r²SCAN gives Ag₂BaGe₂ (I4/mmm, No. 139) a unit-cell parameter a of 4.632 Å and a lattice parameter c of 10.717 Å. In the lab, it shows a = 4.58, c = 10.69 Å (diffraction).
r2SCAN+rVV10 predicts that rock-salt MgO with 2 Be for Mg in 16 formula units (one quasi-random cell, (111) film at -2% biaxial strain, space group P1, pseudocubic axes a ≤ b ≤ c) (remark: not checked against measurements) has a unit cell parameter a of 4.118 Å, a unit-cell dimension b of 4.118 Å, a lattice parameter c of 4.124 Å, a formula unit volume Vfu of 17.48 Å^3 and a max. cell-angle deviation from 90° of 1.0 °.